Simulation summary

## Co1 Mo2 S4 (100) in C2/m, film 5.6 angstroms in thickness
DFT-PBE results
vacuum work function: 3.87 eV

## sodium cuprate(III) in C2/m, (010) facet, film 5.5 angstroms in thickness
DFT-PBE results
vacuum work function: 5.50 eV

## titanium dioxide, slab cut parallel to the (110) plane, ~10 Å thick, outermost O replaced by S
DFT-PBE results
vacuum work function: 5.75 eV

## Ge1 Sn1 (10-10) in P-3m1, H-terminated 11.3 Å slab
DFT-PBE results
vacuum work function: 4.39 eV

## Nb1 S8 W3 in Cm, two-dimensional crystal, 2-layer
rev-vdW-DF2 results
vacuum work function: 6.05 eV

## Mo1 N2 Nb1 (11-20) in P-6m2, film 7.2 angstroms in thickness
DFT (r2SCAN) results
vacuum work function: 4.31 eV

## C1 V2, slab cut parallel to the (10-10) plane, with a thickness of about 10 Å
DFT-PBEsol results
vacuum work function: 3.30 eV

## δ′-NbN in P63/mmc, (10-10) surface, 12.8 Å film
DFT-PBE results
vacuum work function: 3.62 eV
measured: NbN (phase not stated): work function 3.92 eV

## FeNiTlS2 in I-4m2, (100) surface, 3.7 Å film
DFT-PBEsol results
remark: not the ground state
vacuum work function: 4.66 eV

## rock-salt hafnium nitride (001) in Fm-3m, film 9.0 angstroms in thickness
DFT (LDA) results
vacuum work function: 2.60 eV
measured: HfN (Fm-3m): work function 3.7 eV

## Pt2 S1 Te1, neutral vacancy on the Te sublattice (VTe) in a sheet, 36-site supercell
WC results
remark: doubtful
vacuum work function: 4.47 eV

## Nb1 S4 W1 in Cm, two-dimensional crystal, 2-layer
DFT (LDA) results
vacuum work function: 6.22 eV

## ruthenium (10-10), film 9.3 angstroms in thickness
DFT-PBEsol results
vacuum work function: 4.84 eV
measured: work function 4.6 eV (single crystal, (10-10) face, recommended from several methods)

## Ge1 Pd1 Ti1 (10-10) in P-62m, film 15.1 angstroms in thickness
DFT-PBE results
vacuum work function: 4.24 eV

## Nb1 Ru2 Ti1 (110) in P4/mmm, film 6.5 angstroms in thickness
DFT-PBE results
vacuum work function: 4.15 eV

## orthorhombic chromium arsenide (100), film 5.6 angstroms in thickness
DFT (LDA) results
remark: doubtful: the cells may differ in a second way, such as a distortion that only some of them made, so their differences needn't come from the stated change
vacuum work function: 5.05 eV

## Mo1 Ta1 W1 (11-20) in P3m1, film 11.3 angstroms in thickness
DFT-PBEsol results
vacuum work function: 4.73 eV

## Ge1 Si3 Ti2 (100) in C2, film 6.3 angstroms in thickness
DFT (LDA) results
vacuum work function: 4.47 eV

## niobium diselenide in P63/mmc, two-dimensional crystal, 3-layer
PBE+D3(BJ) results
vacuum work function: 5.56 eV
measured: NbSe2 (P63/mmc): work function 5.9 eV

## L12 FePd3 (111) in Pm-3m, film 4.5 angstroms in thickness
DFT-PBE results
vacuum work function: 5.00 eV

## antimony trisulfide, Sb-site Cd (CdSb) (5-fold site) in a sheet, dopant: Cd, 8.33%
DFT-PBE results
vacuum work function: 5.58 eV

## Cd1 Cu2 Li1 (10-10) in P63/mmc, film 3.7 angstroms in thickness
DFT-PBEsol results
vacuum work function: 4.42 eV

## Hf1 Se4 Ta1 in C2/m, two-dimensional crystal, 1 monolayer
DFT (LDA) results
vacuum work function: 4.93 eV

## niobium disulfide (001) in P42/mnm, film 4.9 angstroms in thickness
DFT-PBEsol results
vacuum work function: 4.89 eV